1. O2S2SnSr2 in C2/m, monoclinic, (010) face, slab thickness = 7.6 Å: r²SCAN+D3(BJ) specific surface energy 0.95 J/m²
2. Sr2CoNbO6 in Fm-3m, neutral Sr vacancy, 40-atom cell: mBEEF (remark: doubtful) net spin magnetisation per cell 18 Bohr magnetons
3. Au4Ag7 in P-6m2, neutral Au-on-Ag antisite (11-fold site), 33-atom cell, Au-rich: DFT-PBEsol defect formation energy 0.03 eV
4. Ni5Pd in P-62m, hexagonal: DFT (LDA) (remark: doubtful: it includes the strain energy of another functional's geometry) heat of formation 0.08 eV per atom
5. fluorite-type CoSi2 in Fm-3m, Fe substituting for Si, 1 in 32: DFT-r2SCAN substitution energy 1.09 eV
6. ordered InSe0.5S0.5 in Imm2, orthorhombic, nanosheet, 2 monolayers: HSE06+D3(BJ) conduction-band effective mass 0.20 m_0
7. MgMoTi2, slab cut parallel to the (110) plane, roughly 9 angstroms thick, using the ordered phase's crystallographic axes, outermost magnesium atoms replaced by calcium: MGGAC WF 3.49 eV
8. GeMn in P6/mmm, hexagonal: DFT-r2SCAN theoretical band-gap energy 0.00 eV; vs observed: GeMn (P213): band gap = 0 eV (a metal, no gap)
9. BaHfO6PbZr in Cm, monoclinic: SevenNet-l3i5 (machine-learned potential) largest normal-mode wavenumber at the simulation cell's Brillouin-zone center 775.0 cm-1
10. Ag2Cr2S6Sb in C2/m, monoclinic: PBEsol+SOC magnetic moment per atom 0.45 μ_B/atom
11. σ-Ni2P2O7 in P21/c, (010) surface, 9.8 Å film: HISS (remark: not the ground state) ionization energy 9.00 eV
12. MgZn6Se7 in R3m, neutral Se vacancy (site 6 of 7), 42-atom cell: DFT-HSE06 theoretical maximum gap around the Fermi energy 2.246 eV, theoretical energy of the lowest unoccupied state relative to the highest occupied state 2.246 eV
13. Mo4Se10Ta in P1, triclinic, point defect Sb_Mo (site 3 of 4), substituted fraction x = 1/8: rVV10 substitution energy 3.17 eV
14. Ta6VFe in I4/mmm, neutral Fe vacancy, 32-atom cell: DFT-r2SCAN mean radial displacement of the defect's first coordination shell (positive outward) -0.023 Å, max. displacement of host atoms 0.051 Å
15. Hf2N6Nb3Ta in P3m1, trigonal, point defect Zr_Hf (site 1 of 2), substituted fraction x = 1/8: PET-OMat-S (machine-learned potential) substitution energy 0.05 eV
16. FePd4 in I4/m, tetragonal, (110) face, slab thickness = 4.3 Å: DFT-r2SCAN N(E) within ~0.2 eV of E_F 0.995 states/eV per atom, spin polarisation near the Fermi level -62.70 %, max. atomic spin moment m_s 3.537 Bohr magnetons
17. Tl3ClBr2 in Immm, (100) surface, 11.5 Å film: DFT-r2SCAN EA 3.13 eV
18. In4GaAlSb6 in C2, Sn substituting for In (site 1 of 4), 1 in 12: DFT (LDA) N(E) within ~0.4 eV of E_F 0.416 states/eV per atom
19. Br6Cs2Po in Fm-3m, cubic, neutral point defect V_Br, supercell of 36 atoms: DFT-HSE06 (remark: doubtful) theoretical maximum gap around the Fermi energy 1.418 eV
20. AgPS in Pnma, (100) surface, 17.7 Å film: DFT-r2SCAN specific surface energy 0.27 J/m²
21. O2Si in P1, triclinic, point defect Sb_Si (site 1 of 4), substituted fraction x = 1/16: DFT-HSE06 (remark: doubtful: it includes the strain energy of another functional's geometry) substitution energy 6.68 eV
22. Pt7Ti in I4/mmm, tetragonal, (100) face, slab thickness = 5.8 Å: DFT-r2SCAN N(E) within ~0.2 eV of E_F 0.988 states/eV per atom
23. CuInSn in R-3m, rhombohedral, (11-20) face, slab thickness = 8.9 Å: r²SCAN+SOC N(E) within ~0.2 eV of E_F 0.314 states/eV per atom
24. Ru6TaW in P4/mmm, tetragonal: DFT-r2SCAN a-axis length 3.851 Å, c-axis length 7.712 Å
25. Hg3S2Se in P3m1, trigonal: rMS-RPBEl (remark: doubtful: it includes the strain energy of another functional's geometry) heat of formation -0.08 eV per atom
26. AuLa2Pt4Sn3 in P-4m2, tetragonal, neutral point defect V_Pt (site 1 of 3), supercell of 30 atoms: DFT-PBEsol mean radial displacement of the defect's first coordination shell (positive outward) -0.354 Å, max. displacement of host atoms 0.361 Å
27. C4Cr2NbTa in R-3m, rhombohedral, point defect Hf_Nb, substituted fraction x = 1/4: DFT-HSE06 N(E) within ~0.4 eV of E_F 0.182 states/eV per atom, spin polarisation near the Fermi level 35.29 %, max. atomic spin moment m_s 2.528 Bohr magnetons
28. AgAl4Co2Ni in C2/m, monoclinic, point defect Zn_Co, substituted fraction x = 1/8: SevenNet-l3i5 (machine-learned potential) (remark: doubtful: it relaxed to a cell whose proportions differ from the given one's by over 8%) substitution energy 1.44 eV
29. Cd2MgS2Se4Zn3 in Cm, monoclinic: PET-OMAD-S (machine-learned potential) polycrystalline transverse sound velocity 2.074 km s⁻¹, Debye temperature derived from elastic moduli 241.6 K
30. MnAu5Al in P4/mmm: DFT (LDA) N(E) within ~0.4 eV of E_F 0.444 states/eV per atom, spin polarisation near the Fermi level -26.32 %, max. atomic spin moment m_s 4.075 Bohr magnetons
31. PdNb2S6 in C2/m, neutral Pd interstitial, 27-atom cell: DFT (LDA) N(E) within ~0.4 eV of E_F 0.257 states/eV per atom
32. Al2TiV in I4/mmm, tetragonal, (100) face, slab thickness = 11.6 Å: DFT-r2SCAN N(E) within ~0.2 eV of E_F 0.646 states/eV per atom